* La3YB4S12 (space group Pm): optB88-vdW calculated band gap 1.7 eV
* In3Al2P3As2 (space group R3m), at 3 GPa: r2SCAN calculated band gap 1.3 eV
* huanzalaite (MgWO4): r2SCANh calculated band gap 4.7 eV; vs experiment: band gap = 4.06 eV (wolframite, monoclinic)
* TlScCdF6 (space group P312): PBEsol calculated band gap 4.2 eV
* CaMn2Sn2 (space group I4/mmm), in the unit cell of BaMn2Sn2: PBEsol calculated band gap 0.0 eV
* CdHgZn3S3Te2 (space group Cm): PBEsol calculated band gap 0.2 eV
* BaRaCaSeO6 (space group F-43m), on the lattice of BaRaCaTeO6: vdW-DF2 calculated band gap 0.9 eV
* V5Pd (space group Cmmm), -1.5% uniaxial strain parallel to [001]: WC calculated band gap 0.0 eV
* In2Ga2S3Se (space group Cm), +2% biaxial strain in the (100) plane: rVV10 calculated band gap 0.2 eV
* InSnSb (space group P3m1), +0.75% uniaxial strain parallel to [0001]: OFR2 calculated band gap 0.0 eV
* Ti3NbZn2 (space group P4/mmm): LDA calculated band gap 0.0 eV
* Mg3CdSSeTe2 (space group Cm): HSE06 calculated band gap 2.4 eV
* Mg2Hg2ZnS5 (space group R3m), -1.5% biaxial strain in the (11-20) plane: HSE06 calculated band gap 1.5 eV
* Li3SO4F (space group P-43m): TPSS calculated band gap 6.6 eV
* InGaSSe (space group R3m): r2SCAN+D4 calculated band gap 1.1 eV
* AlB2N3 (space group I-4m2), +1.5% biaxial strain in the (110) plane: HSE12 calculated band gap 4.7 eV
* Ag2HgGeS2Te2 (space group Fmm2), in the unit cell of Ag2HgSnS2Te2: PBEsol calculated band gap 0.0 eV
* Ga2Al2P3Sb (space group R3m): RS-DDH calculated band gap 0.7 eV
* LiN3 (space group R-3m): MS1 calculated band gap 4.1 eV
* La2Ni4ZnGe3 (space group P-4m2): PBEsol calculated band gap 0.0 eV
* HfZrPtSe6 (space group P3m1), strained +3.38% in shear between [11-20] and [1-100]: HSEsol calculated band gap 0.5 eV
* Hf2CoPtGe2 (space group P3m1): r2SCAN-L calculated band gap 0.0 eV
* Ba3Sr3P3ICl2 (space group Cm), -2.4% biaxial strain in the (001) plane: r2SCAN calculated band gap 1.6 eV
* Al3PAs2 (space group I-4m2), (001) biaxial strain, ε = +2%: LDA calculated band gap 1.2 eV
* SnGeSi6 (space group Pmm2), strained +1.5% in shear between [010] and [001]: GFN1-xTB (tight binding) calculated band gap 0.1 eV
* AlSbO4 (space group P3_121), in the unit cell of AlAsO4: vdW-DF2 calculated band gap 2.2 eV
* Mg2Hg3STe4 (space group R3m): HLE17 calculated band gap 0.2 eV
* MgAgZn2 (space group P4/mmm): PBEsol calculated band gap 0.0 eV
* RbLiMgSe2 (space group I-4m2): HSE06 calculated band gap 3.5 eV
* Na3MoO3F3 (space group R3), -4.5% equibiaxial strain in (0001), other strain components zero: r2SCAN0 calculated band gap 6.7 eV
* LiAgS (space group Cmme): HSE06 calculated band gap 2.6 eV
* RuRh3Al4 (space group P4/mmm), in the unit cell of RuCo3Al4: OFR2 calculated band gap 0.0 eV